RPBE run on thenardite (Na2SO4) (Fddd) finished: static dielectric constant = 6.8; vs lab value: static permittivity = 7.9 (298 K)
r²SCAN run on orthorhombic CoP finished: cohesive energy = 4.55 eV per atom
optB86b-vdW run on Cs2HgSe2 (No. 55) finished: lattice constant a = 8.237 Å, lattice constant b = 10.261 Å, lattice constant c = 4.739 Å; vs lab value: a = 8.185, b = 10.33, c = 4.711 Å (100 K, diffraction, on the paper's own axes)
B3LYP run on MgO (Fm-3m) finished: electronic permittivity = 2.92; vs lab value: electronic permittivity = 2.95 (square of refractive index)
BLYP run on double perovskite Cs2NaFeCl6 finished: volume = 30.9 Å³/atom; vs lab value: volume = 27.64 Å³/atom (300 K, diffraction)
PET-MAD, harmonic, on a structure that the potential relaxed and DFT didn't run on ZnTe (F-43m) finished: TO phonon at Γ = 180 cm⁻¹; vs lab value: zone-centre TO phonon = 181 cm⁻¹ (zinc-blende, 80 K, Raman scattering)
HSE run on Sr(OH)2 (No. 62) finished: theoretical band gap = 5.84 eV
HSEsol run on olivine LiNiPO4 (remark: the highest polar mode's) finished: TO phonon at Γ = 1173 cm⁻¹
optB86b-vdW run on EuCdGeS4 (No. 40) (remark: in its own antiferromagnetic order) finished: net magnetic moment = 0.00 μB/atom
vdW-DF3-opt2 run on HfRh3 (Pm-3m) finished: longitudinal speed of sound = 5.46 km/s, transverse speed of sound = 3.02 km/s, Debye temperature = 403 K; vs lab value: Debye temperature = 400 K (Cu3Au type, calorimetric, annealed 3 h at 1700 °C, low-temperature specific heat)
LAK run on Li2In2SiSe6 (Cc) finished: lattice constant a = 12.944 Å, lattice constant b = 7.523 Å, lattice constant c = 12.903 Å, cell angle β = 109.87 degrees; vs lab value: a = 12.621, b = 7.379, c = 12.58 Å (single crystal, 296 K, single-crystal diffraction, on the paper's own axes)
r²SCAN run on Co3Sn2S2 (R-3m) finished: volume = 15.4 Å³/atom; vs lab value: volume = 15.54 Å³/atom (diffraction)